Formula & Space group & lab value & Method & Volume [Å³ per atom] \\
\hline
Ir$_{7}$Mg & Fm$\bar{3}$m & - & r2SCAN meta-GGA & 14.2 \\
ordered Ba$_{0.5}$Sr$_{0.5}$ & Fd$\bar{3}$m & - & r2SCAN meta-GGA & 60.1 \\
Mg$_{2}$BaSi$_{2}$ & P2$_{1}$/m & Mg2BaSi2 (I4/mmm): volume = 23.98 Å³/atom (diffraction) & r2SCAN meta-GGA & 24.2 \\
AuCuZr & I4mm & - & r2SCAN meta-GGA & 17.1 \\
Mn$_{2}$MgB$_{6}$ & Immm & - & r2SCAN meta-GGA & 8.9 \\
Bi$_{8}$K$_{2}$Se$_{13}$ & C2/m & - & r2SCAN+rVV10 & 29.9 \\
Ca2Pd4SnSi3 & P-4m2 & - & r2SCAN meta-GGA & 18.6 \\
Zr$_{3}$SeCl$_{7}$ & P3m1 & - & r2SCAN+rVV10 & 25.5 \\
CsRb2OsCl8 & P2/m & - & r2SCAN+rVV10 & 32.5 \\
MoIBr$_{3}$ & C2/m & - & r2SCAN+U+rVV10 & 30.2 \\
InMnYSe$_{3}$ & P2$_{1}$/m & - & r2SCAN+rVV10 & 27.6 \\
MnHf$_{6}$Se$_{2}$ & P$\bar{6}$2m & - & r2SCAN meta-GGA & 18.9 \\